First-principles data

LDA gives ZrCo6Ge6 (space group P6/mmm, #191) a formation energy of -0.46 eV/atom.

r²SCAN gives KAu3S2 (space group C2/m, #12) (+1.5% uniaxial strain along [001]) (remark: doubtful) a hole mass (harmonic mean over directions) of 0.356 m_e.

GGA-PBEsol gives tetragonal PdS (at 3 GPa) (remark: doubtful: the gap is so narrow that the bands may be crossed or inverted) a theoretical band gap of 0.03 eV. When PdS (P42/m) at ambient pressure is measured, the optical gap is 1.6 eV (at an unstated temperature).

rev-vdW-DF2 gives WMoTe4 (space group P-6m2, #187) (+1.2% shear strain between [1-100] and [0001]) an energy relative to the unstrained cell of 0.241 meV/atom and a shear stress of 0.253 GPa.

revPBE gives γ′-Fe4C (no spin) (remark: doubtful: it includes the strain energy of another functional's geometry) an energy relative to the ferromagnetic start of 337.6 meV per Fe atom.

r2SCAN+rVV10 predicts that MoCl6 (space group Im-3m) has a lattice constant a of 7.780 Å, a density of 2.177 g/cm³ and a mean distance to the nearest neighbour of 2.290 Å.

GGA-PBE gives NaAgSe (space group P4/nmm, #129) (+1.5% biaxial strain in the (001) plane) (remark: doubtful: the gap is so narrow that the bands may be crossed or inverted) a theoretical smallest direct gap of 0.142 eV.

GGA-PBEsol gives AgInSnO4 (space group Pmc21) a theoretical band gap of 0.00 eV.

mBJ predicts that In2Ga3Al3N8 (space group Pm, #6) has a hole mass (harmonic mean over directions) of 0.826 m_e.

r²SCAN gives HfSn3S8 (space group R-3m) a formation energy of -0.80 eV/atom.

SevenNet-l3i5 (machine-learned potential) predicts that Ba3ZrSn2O9 (space group P4/mmm, #123) has a shear modulus (Hill average) of 89.59 GPa, a Young's modulus (Hill average) of 222.4 GPa, a Poisson's ratio (Hill average) of 0.241, a longitudinal speed of sound in a polycrystal of 6.327 km/s, a transverse speed of sound in a polycrystal of 3.696 km/s and an elastic Debye temperature of 495.6 K.

r2SCAN+rVV10 gives PbTiO2Te (space group Pmm2) a density of states within about 0.2 eV of the Fermi level of 0.089 states/eV per atom.

GGA-PBEsol predicts that HfZr3N4 (space group P-6m2) has a volume of 11.7 Å³/atom.

GGA-PBE predicts that sinoite (Si2N2O) (-3% biaxial strain in the (001) plane, other dimensions held) has a theoretical smallest direct gap of 5.772 eV.

PBE+U gives PbNi3Hf4O12 (space group Pm, #6) a lattice constant a of 5.445 Å, a lattice constant b of 7.940 Å, a lattice constant c of 5.616 Å and a β of the conventional cell of 90.40 °.

GGA-PBE gives MnO2 (space group P42nm) (at 12 GPa) a volume of 9.0 Å³/atom. In the lab, MnO2 (P42/mnm) at ambient pressure shows a volume of 9.21 Å³/atom (diffraction).